- RbVBr3 [P63/mmc], +1.5% uniaxial strain along [1-100], other dimensions held: LDA largest local magnetic moment (spin contribution) 3.105 Bohr magnetons; vs measured: unstrained RbVBr3 (hexagonal, P63/mmc): ordered moment = 1.5 μB (for V, extrapolated to 0 K)
- LaEuMn2O6 [P4/mmm]: HSE06 largest local magnetic moment (spin contribution) 6.456 Bohr magnetons
- rhombohedral K4NiP2 [R-3m], on the lattice of K4PtP2: HSE06 largest local magnetic moment (spin contribution) 1.180 Bohr magnetons
- Sr2NiSeO6 [I4/m]: r²SCAN+rVV10 (remark: not the ground state) largest local magnetic moment (spin contribution) 1.675 Bohr magnetons
- cubic WNi4Al [F-43m]: HSE03 (remark: doubtful) largest local magnetic moment (spin contribution) 0.466 Bohr magnetons
- rhombohedral TiV2MoO6 [R3]: MS-PBEl (remark: doubtful) largest local magnetic moment (spin contribution) 1.719 Bohr magnetons
- NiTa2Cl12 [P-1], -3.6% uniaxial strain along [100], other dimensions held: r²SCAN+rVV10 largest local magnetic moment (spin contribution) 1.598 Bohr magnetons, total energy per atom referenced to zero strain 5.292 meV/atom, uniaxial stress (+ tensile, − compressive) -2.143 GPa
- Cs4CrSe4 [I-42m]: HSE03 largest local magnetic moment (spin contribution) 2.408 Bohr magnetons
- monoclinic CsCr5Se8 [C2/m], at 2 GPa: PBEsol largest local magnetic moment (spin contribution) 2.927 Bohr magnetons
- orthorhombic UO2Br [Cmcm], +2.4% uniaxial strain along [100]: LDA+U+SOC largest local magnetic moment (spin contribution) 0.302 Bohr magnetons, magnitude of the largest atomic orbital magnetic moment 0.679 Bohr magnetons
- MgV2P2O10 [C2/m], +2% uniaxial strain along [010]: rev-vdW-DF2+U largest local magnetic moment (spin contribution) 1.034 Bohr magnetons
- rhombohedral ScInGaCrO6 [R3]: PBEsol largest local magnetic moment (spin contribution) 2.488 Bohr magnetons
- cubic Sr2NiWO6 [Fm-3m]: HSEsol largest local magnetic moment (spin contribution) 1.724 Bohr magnetons; vs measured: Sr2NiWO6 (I4/m): ordered moment = 1.9 μB (for Ni, give or take 0.2, at 1.5 K, by neutron diffraction, on a powder)
- hexagonal GdScO3 (gadolinium scandate) [P6_3/mmc]: PBEsol+SOC largest local magnetic moment (spin contribution) 6.726 Bohr magnetons, magnitude of the largest atomic orbital magnetic moment 0.019 Bohr magnetons
- orthorhombic Li2InNiF8 [Cmmm], at 9 GPa: PBEsol largest local magnetic moment (spin contribution) 0.785 Bohr magnetons
- orthorhombic Ba4NiAsO8 [Cmmm], on the lattice of Ba4NiSbO8: r²SCAN largest local magnetic moment (spin contribution) 1.041 Bohr magnetons